Simulation summary

compound, space group, case, experimental value, method, remark, result
Mn₂MoO₇Sn, Cm, -2% biaxial strain parallel to (001), -, MACE-MPA-0 (machine-learned potential), doubtful: it relaxed to a cell whose proportions differ from the given one's by over 8%, strain-induced change in total energy 5.841 meV/atom; direction-averaged in-plane stress σip (positive for tension) -3.074 GPa
Si₄TiZr, C2/m, +0.8% biaxial strain parallel to (100), -, GGA-PBEsol, -, electronic density of states near the Fermi level (within about 0.4 eV) 0.278 states/eV per atom; strain-induced change in total energy 1.920 meV/atom; direction-averaged in-plane stress σip (positive for tension) 2.574 GPa
hexagonal molybdenum(IV) telluride, -, +1% biaxial strain parallel to (0001), unstrained MoTe2 (P63/mmc): volume 24.96 Å³/atom (diffraction), LDA, -, cell volume per atom 25.1 Å^3/atom
GeSi₅, Imm2, at 6 GPa, -, LDA, -, cell volume per atom 18.8 Å^3/atom
NaCl-type sodium iodide, -, at 2 GPa, NaI (Fm-3m) at ambient pressure: melting point 651 °C (Tl-activated), r²SCAN, -, temperature of fusion (T_fus) 1293 K
GaInN₂, P3m1, -, "In0.5Ga0.5N (alloy, wurtzite, P63mc): band gap 1.75 eV (film, 295 K, optical absorption)", GW (G₀W₀@PBE), -, theoretical direct band gap 0.548 eV
minium (lead tetroxide), -, uniaxial strain ∥ [100]: -2%, "unstrained Pb3O4 (P42/mbc): volume 18.20 Å³/atom (293 K, diffraction)", GGA-PBEsol, -, cell volume per atom 18.5 Å^3/atom
CSi₅Sn₂, Cmm2, at 2 GPa, -, PBE0, "doubtful: the k-points may have missed a band edge, or a crossing of bands", theoretical Eg 0.42 eV
AlGaIn₂N₄, Pm, uniaxial strain ∥ [010]: -1%, -, r²SCAN, -, lattice parameter a 5.492 angstrom; b 3.303 angstrom; lattice constant c 5.800 angstrom; density 6.035 g/cm³; mean NN distance 1.963 angstrom; min. Al–1NN distance 1.860 angstrom
Cd₄S₃Te, P4̄3m, -, -, Stillinger-Weber (force field), -, softest optical mode frequency at q = 0 (negative if unstable) 103.0 cm⁻¹
AgBa₆In, P6̄m2, -, -, PBE+SOC, -, electronic density of states near the Fermi level (within about 0.2 eV) 1.437 states/eV per atom
CSi₇, R3, -0.8% biaxial strain parallel to (0001), -, Tersoff (force field), -, strain-induced change in total energy 1.205 meV/atom; direction-averaged in-plane stress σip (positive for tension) -1.556 GPa
chalcopyrite MgSiP2, I-42d, -, "band gap 2.34 eV (chalcopyrite, UV-vis-NIR transmittance)", HSE06@PBE, -, theoretical direct band gap 2.034 eV
Ta5Al2C3, R-3m, "+2% biaxial strain in the (0001) plane, other dimensions held", -, BLYP, -, electronic density of states near the Fermi level (within about 0.2 eV) 0.278 states/eV per atom
ZnSiN2, R3m, -, -, MACE-MPA-0 (machine-learned potential), -, enthalpy of formation -0.54 eV/atom
NbO₈RuW₂, Cmmm, -, -, GGA-PBEsol, -, density 8.703 g/cm³; mean NN distance 1.970 angstrom; lattice parameter a 6.845 angstrom; b 6.895 angstrom; lattice constant c 5.576 angstrom; average distance from the W site to its 6 nearest neighbors 1.997 angstrom
AlIn₂O₆Sc, P6̄m2, -, -, MACE-MPA-0+D3(BJ) (machine-learned potential), -, enthalpy of formation -2.60 eV/atom
GePdPt₂Si₃Ti, Pm, uniaxial strain ∥ [001]: -0.75%, -, GGA-PBEsol, -, maximum first-shell Pd–neighbour separation r_max 3.008 angstrom; average transverse strain 0.295 %
NbAs, P-6m2, -, -, optB88-vdW, -, softest optical mode frequency at q = 0 (negative if unstable) 240.0 cm⁻¹
Ge₃N₈Si₃, Pm, "+1% strain along [001], no Poisson relaxation", -, MACE-MPA-0 (machine-learned potential), -, strain-induced change in total energy 1.192 meV/atom; uniaxial stress (tension positive) 3.267 GPa
Al₂GaIn₃N₆, P3m1, -, -, PBE0@PBE, -, theoretical Eg 1.80 eV
α-quartz germanium oxide, -, -, "volume 13.54 Å³/atom (298 K, diffraction)", GGA-PBE, -, cell volume per atom 14.4 Å^3/atom
CdHgS₂, P3m1, -, -, GGA-PBEsol, -, VRH shear modulus G 16.47 GPa; Hill Young's modulus EH 45.31 GPa; elastic tensor component C11 84.71 GPa; elastic tensor component C12 52.94 GPa; elastic tensor component C13 44.39 GPa
CNaPTi₂, P4mm, -, -, MACE-MPA-0 (machine-learned potential), -, enthalpy of formation -0.41 eV/atom